revTPSS predicts that V$_{4}$Si$_{4}$SbAs$_{3}$ in P4mm has a density of 6.29 g/cm³ and a states at Fermi level of 0.19 per eV per atom. r²SCAN+rVV10 predicts that Cs$_{5}$La$_{12}$Ga$_{18}$Ge$_{10}$ in Pmm2 (remark: the magnetic order is undecided) has a net magnetic moment of 0.01 μB/atom. r²SCAN gives RbSr$_{4}$GdAg$_{6}$(AsO$_{4}$)$_{6}$ in P-1 a density of 5.39 g/cm³, an energy above competing phases of 47 meV/atom and a cohesive energy of 4.50 eV/atom. PBEsol predicts that TiVInC in P6$_{3}$mc has a density of 6.79 g/cm³, an energy above competing phases of 3 meV/atom and a states at Fermi level of 0.61 per eV per atom. r²SCAN gives La$_{16}$FeIr$_{7}$O$_{48}$ in P-1 a shear modulus of 37 GPa and a Young's modulus of 98 GPa. r²SCAN predicts that ThCoC$_{2}$ in Amm2 has a formation energy of -0.33 eV/atom. r²SCAN gives MnCo$_{2}$ in P-3m1 a net magnetic moment of 2.41 μB/atom. r²SCAN predicts that a neutral N vacancy in Li2HfN2 in P-3m1 has a change of the net moment by a vacancy of 0.00 μB. r²SCAN+U predicts that Fe$_{2}$AlV$_{3}$O$_{12}$ in Cmcm has a bulk modulus of 107 GPa. r²SCAN+rVV10 gives RhOsSbTeS$_{2}$ in P2$_{1}$ a calculated band gap of 0.72 eV. r²SCAN predicts that Hf2RhPdSnAs in R3m has a shear modulus of 61 GPa and a Young's modulus of 162 GPa. HSE06 gives MgBe$_{2}$(PO$_{4}$)$_{2}$ in P2$_{1}$/c a calculated band gap of 7.89 eV. the study of a defect (r²SCAN+rVV10, against HSE06's band edges) predicts that a H interstitial defect in CuMg$_{2}$AlTe$_{4}$ in I-4 has a defect's formation energy in mid-gap, under the growth that favours it of 1.55 eV. r²SCAN predicts that a (100) slab of silicon disulfide (SiS$_{2}$) in I4$_{1}$/acd has a surface energy of 0.54 J/m2. HSE06 predicts that bismuth tantalate (BiTaO$_{4}$) in P-1 has a calculated band gap of 4.27 eV. When it is measured, the band gap is 3.06 eV (powder, UV-vis diffuse reflectance). r²SCAN gives Al5C3N in P63/mmc a volume of 11.1 Å³/atom. When Al5C3N (P63mc) is measured, the volume is 11.22 Å³/atom (diffraction).